{"compound": "L12 Ni3Fe", "space_group": "Pm-3m", "system": "-4.5% biaxial strain in the (001) plane", "method": "r2SCAN meta-GGA", "cell volume per atom [Å3/atom]": 10.4, "expt.": "unstrained Ni3Fe (Pm-3m): volume = 11.14 Å³/atom (diffraction)"}
{"compound": "VWS4", "space_group": "P-6m2, hexagonal", "method": "r²SCAN+rVV10", "density of states N(E) averaged over approximately EF ± 0.2 eV [states/eV per atom]": 0.141, "spin polarization P close to the Fermi level [%]": -57.48, "maximum local spin moment [μ_B]": 0.959}
{"compound": "LuGa3O6", "space_group": "Cm, monoclinic", "method": "DFT (PBEsol)", "remark": "doubtful: it relaxed to a cell whose proportions differ from the given one's by over 8%", "bulk elastic modulus [GPa]": 139}
{"compound": "Hg4Zn4S5Se3", "space_group": "Cm", "method": "DFT (PBEsol)", "theoretical min. direct gap [eV]": 0.234}
{"compound": "Be3CuO4", "space_group": "Amm2, orthorhombic", "method": "HSEsol", "magnetic moment [Bohr magnetons per atom]": 0.12}
{"compound": "Na4H3F", "space_group": "P4/mmm, tetragonal", "method": "DFT (PBEsol)", "length of lattice vector a [Å]": 3.352, "c [Å]": 9.480, "density [g/cm3]": 1.778, "mean nearest-neighbor separation [Å]": 2.349, "minimum first-shell distance around H [Å]": 2.350, "maximum distance from H to its first-shell neighbors [Å]": 2.407}
{"compound": "W2BSi", "space_group": "P-6m2, hexagonal", "method": "DFT (PBEsol)", "lowest optical phonon frequency at Γ (imaginary shown as negative) [cm^-1]": 149.3}
{"compound": "Cs3CeF6", "space_group": "Fm-3m, cubic", "method": "HSEsol", "theoretical E_gap [eV]": 2.82}
{"compound": "KAuS", "space_group": "Cmcm, orthorhombic", "system": "uniaxial [001] strain of -2.4%", "method": "GW (G₀W₀@PBE)", "theoretical E_gap [eV]": 3.13}
{"compound": "HfZr6CN6", "space_group": "Cm, monoclinic", "system": "biaxially strained by -1.5% in the (100) plane", "method": "DFT-LDA", "remark": "doubtful", "elastic strain energy [meV per atom]": 10.47}
{"compound": "Na3MnO3", "space_group": "P2_1/c, monoclinic", "method": "PBE+U", "magnetic moment [Bohr magnetons per atom]": 0.00}
{"compound": "HfSi2N4", "space_group": "Pm, monoclinic", "system": "uniaxial [010] strain of -2%", "method": "DFT-LDA", "maximum distance from Si to its first-shell neighbors [Å]": 1.824, "strain averaged over the two transverse directions [%]": 0.437}
{"compound": "t-hafnia", "method": "SevenNet-l3i5+D3(BJ) (machine-learned potential)", "formation energy from the elements [eV atom⁻¹]": -3.58, "expt.": "HfO2 (monoclinic, P21/c): formation enthalpy = -1144.7 kJ/mol, or -3.9547 eV/atom (298 K)"}
{"compound": "HfTi3O8", "space_group": "C222, orthorhombic", "system": "uniaxial [100] strain of +2.25%", "method": "DFT (PBEsol)", "cell volume per atom [Å3/atom]": 12.0}
{"compound": "rock-salt niobium monocarbide", "system": "in the unit cell of NbN", "method": "DFT-LDA", "density of states N(E) averaged over approximately EF ± 0.2 eV [states/eV per atom]": 0.350, "mean magnitude of the group velocity on the Fermi surface [10⁵ m/s]": 8.325}
{"compound": "SrCd2Sb2", "space_group": "P-3m1", "method": "DFT (PBE)", "DOS(EF) [states/eV per atom]": 0.026}
{"compound": "NaNbSe2", "space_group": "P63/mmc", "system": "-2.4% biaxial strain in the (0001) plane", "method": "DFT (PBE)", "directionally averaged hole effective mass (harmonic mean) [m_e]": 0.622}
{"compound": "SnSi5C6", "space_group": "P3m1, trigonal", "system": "(10-10) plane strained biaxially by +1.5%, remaining dimensions unchanged", "method": "GFN1-xTB (tight binding)", "elastic strain energy [meV per atom]": 7.782, "mean in-plane stress σ∥ (positive = tensile) [GPa]": 6.925}
{"compound": "Nb2RuC", "space_group": "P6_3/mmc, hexagonal", "method": "PET-OMat-S (machine-learned potential)", "c44 [GPa]": 60.02, "VRH Poisson's ratio": 0.328, "longitudinal sound velocity vl (polycrystalline) [km s⁻¹]": 6.330, "polycrystalline transverse sound velocity [km s⁻¹]": 3.204, "Debye temperature derived from elastic moduli [K]": 442.2}
{"compound": "wurtzite InP", "space_group": "P63mc", "method": "vdW-DF-C09", "cell volume per atom [Å3/atom]": 26.0, "expt.": "InP (F-43m): volume = 25.27 Å³/atom (diffraction)"}
{"compound": "Ba3GeSe4", "space_group": "Pm-3m", "method": "DFT (PBE)", "theoretical E_gap [eV]": 0.95}
{"compound": "Mg3Zn3SSe5", "space_group": "Cm, monoclinic", "system": "biaxially strained by +0.75% in the (001) plane", "method": "DFT-LDA", "cell volume per atom [Å3/atom]": 23.6}
{"compound": "rhombohedral BFO", "space_group": "R3c, rhombohedral", "system": "-3% [1-100] uniaxial strain, lateral dimensions fixed", "method": "DFT (PBEsol)", "theoretical E_gap [eV]": 0.73}
{"compound": "CdHgBr2I2", "space_group": "P-4m2", "system": "+3% biaxial strain in the (001) plane", "method": "GW (G₀W₀@PBE)", "theoretical E_gap [eV]": 2.29}